1. Cs2Ag(CO3)2 (C2/m): r²SCAN volume per atom 18.2 Å3/atom
2. La2NiPd3Ge4 (P-4m2): r²SCAN mean atoms-in-molecules (AIM) basin volume for La 21.5 Å3, mean atoms-in-molecules (AIM) basin volume for Ni 15.3 Å3, mean atoms-in-molecules (AIM) basin volume for Pd 20.1 Å3, mean atoms-in-molecules (AIM) basin volume for Ge 17.9 Å3
3. fluorite-type ZrH2: r²SCAN volume per atom 9.2 Å3/atom; vs lab value: ZrH2 (I4/mmm): volume = 9.13 Å³/atom (diffraction)
4. C8H20Cl5Hg2N (P-1): r2SCAN+rVV10 nitrogen electric field gradient (Vzz) -0.098 ×10²¹ V/m², (Vxx − Vyy)/Vzz at the N site 0.95, magnitude of the N quadrupole coupling constant 0.048 MHz, highest NQR transition frequency for N 0.048 MHz
5. MgCuAuGa (F-43m): r²SCAN (remark: metallic, and in good metals electrons carry most of the heat) ratio of bulk to shear moduli (K/G) 5.28, longitudinal sound velocity vL 3.72 km/s, transverse speed of sound 1.45 km/s, Debye-averaged speed of sound 1.64 km/s, θD 196 K, glass limit of κ_lat 0.59 W/m-K
6. SrCuGa (P-62m): r²SCAN ΔHf -0.21 eV/atom
7. Sc4BiS2 (Cmcm): r²SCAN ε2^inter(3 eV) 8.3, ε2^inter(5 eV) 8.0
8. TiPdPtGa (I-4m2): r²SCAN optical absorption per unit volume of a small spherical particle in water between 400 and 700 nm 12 μm²/μm³, optical absorption per unit volume of a small spherical particle in water between 700 and 1350 nm 4.2 μm²/μm³
9. TaNi3Pd2 (Cmmm): r²SCAN interband ε2 averaged over 800–2500 nm 46
10. CaPtGaSn (Cmc2_1): r²SCAN mean atoms-in-molecules (AIM) basin volume for Ca 13.7 Å3, mean atoms-in-molecules (AIM) basin volume for Pt 26.4 Å3, mean atoms-in-molecules (AIM) basin volume for Ga 18.1 Å3, mean atoms-in-molecules (AIM) basin volume for Sn 25.0 Å3
11. Ba2ScRhO6 (Fm-3m): r²SCAN K0 158 GPa
12. Ca6As2PS (P2_1/c): r2SCAN+rVV10 net magnetization 0.043 T, spin polarization at the Fermi level 97 %
13. K2NaPu3O12 (R-3m): r2SCAN+U net magnetization 0.040 T
14. tetragonal YC2 (I4/mmm): r²SCAN shear modulus 46.9 GPa, E-modulus 124 GPa, ν 0.33, calculated density 4.49 g cm⁻³, bulk modulus under hydrostatic loading 114 GPa, universal anisotropic index 9.6; vs lab value: density = 4.528 g/cm³ (CaC2 type)
15. HoIrGe2 (Immm): r²SCAN mean atoms-in-molecules (AIM) basin volume for Ho 15.9 Å3, mean atoms-in-molecules (AIM) basin volume for Ir 22.7 Å3, mean atoms-in-molecules (AIM) basin volume for Ge 18.1 Å3
16. CsCeSn2Cl8 (P-1): HSE06 calculated minimum direct energy gap 4.42 eV
17. C11H11CdN3O8 (P-1): r2SCAN+rVV10 average electron effective mass 21.00 m_e
18. KHgPdCl6 (C2): r2SCAN+rVV10 energy above hull (E_hull) 73 meV/atom, cohesive energy 2.61 eV/atom, calculated density 3.71 g cm⁻³, ΔHf (incl. SOC) -1.057 eV/atom
19. SrGa2SiO6 (C2/c): r²SCAN O 2p electron count per atom (filled states) 5.1, mean energy of the filled oxygen 2p states measured from the valence band edge -2.28 eV
20. Al2CrS4 (I-4): r²SCAN energy offset ΔE to the next same-spin valence band 0.00 eV
21. C4H4Li2O6 (C2221): r2SCAN+rVV10 ΔHf -1.17 eV/atom
22. MnTiSnO6 (P4_2nm): r2SCAN + SOC magnetic anisotropy energy density -0.094 MJ/m³, anisotropy energy E_ani -0.056 meV per magnetic atom
23. Cs2NiF6 (Fm-3m): r2SCAN+U elastic constant C11 29.3 GPa, elastic constant C12 14.8 GPa, elastic constant C44 7.8 GPa
24. SrIr4Sn6 (I-42m): r²SCAN ε2^inter(3 eV) 21, ε2^inter(5 eV) 10